{"formula": "Hf4Zr3ScSi4Ge4", "sg": "Cm", "xc": "DFT (LDA)", "remark": "doubtful: it includes the strain energy of another functional's geometry", "alloy formation enthalpy from the Pmn21 parent compounds HfZrSiGe and HfScSiGe [meV/atom]": -1.520}
{"formula": "titanium molybdenum silicide (Ti3MoSi4)", "sg": "Pmmm", "case": "V_Ti[0] center (site 3 of 3), 32-atom supercell, -1.5% in-plane biaxial strain, (010)-oriented in the ordered crystal's frame, pure-element reservoirs", "xc": "DFT (PBEsol)", "formation energy E_f [eV]": 2.0}
{"formula": "hafnium indium nitride (Hf3InN4)", "sg": "Pm-3m", "case": "V_N[0] center (next to 6 Hf), supercell of 32 atoms", "xc": "DFT (PBE)", "average outward relaxation of the first-neighbor shell around the defect [Å]": 0.010, "maximum host-atom displacement Δr_max [Å]": 0.025}
{"formula": "niobium phosphide", "sg": "I41md", "case": "P_Nb[0] center, 36-atom simulation cell, Nb-rich chemical potentials", "xc": "DFT (PBE)", "formation energy E_f [eV]": 6.2}
{"formula": "NiAs-type chromium antimonide", "sg": "P63/mmc", "case": "(10-10) slab, 10.3 Å thick film", "xc": "DFT (PBE)", "magnetic moment [μB per atom]": 1.5}
{"formula": "VW2SiGe5", "sg": "Cm", "xc": "DFT (PBE)", "D(E) averaged from about 0.4 eV below to about 0.4 eV above E_F [states/eV per atom]": 0.340, "alloy formation enthalpy from the C2/m parent compounds VW2Si6 and VW2Ge6 [meV/atom]": 17.24}
{"formula": "ordered Ga0.5Al0.5N", "sg": "P3m1", "case": "Se_N center (site 3 of 6), site fraction 1/24", "xc": "SevenNet-0+D3(BJ) (machine-learned potential)", "substitution energy E_sub [eV]": 4.4}
{"formula": "SnAsSe3", "sg": "R-3", "case": "two-dimensional (2D) nanosheet, number of layers: 1", "xc": "HSE06@PBE", "electron affinity χ [eV]": 4.6}
{"formula": "SiO2", "sg": "Fddd", "case": "B substituting for Si, 1 in 12", "xc": "DFT (PBEsol)", "unit-cell parameter a [Å]": 4.686, "lattice parameter b [Å]": 9.374, "c lattice constant [Å]": 14.67, "⟨d⟩ from the doped site to its 4 NNs [Å]": 1.457, "change in cell volume per atom [%]": -2.974}
{"formula": "scandium lead niobium oxide (ScPb2NbO6)", "sg": "Amm2", "case": "N_O center (next to 1 Nb, 1 Pb and 1 Sc), doped with 16.7% nitrogen", "measured": "undoped ScPb2NbO6 (alloy, Pm-3m): band gap 3.2 eV (optical absorption edge)", "xc": "DFT (r2SCAN)", "calculated largest E_g near the Fermi energy [eV]": 1.708, "calculated gap between the highest occupied and lowest unoccupied levels [eV]": 0.123}
{"formula": "CSi5", "sg": "C2/m", "xc": "GFN1-xTB (tight binding)", "D(E) averaged from about 0.4 eV below to about 0.4 eV above E_F [states/eV per atom]": 0.139}
{"formula": "GeSi3O8", "sg": "C2", "case": "Ag substituting for Si (site 2 of 2), 1 in 6", "xc": "DFT (PBE)", "cell spin magnetic moment [μB]": 1, "maximum spin magnetic moment on a single atom [μB]": 0.166}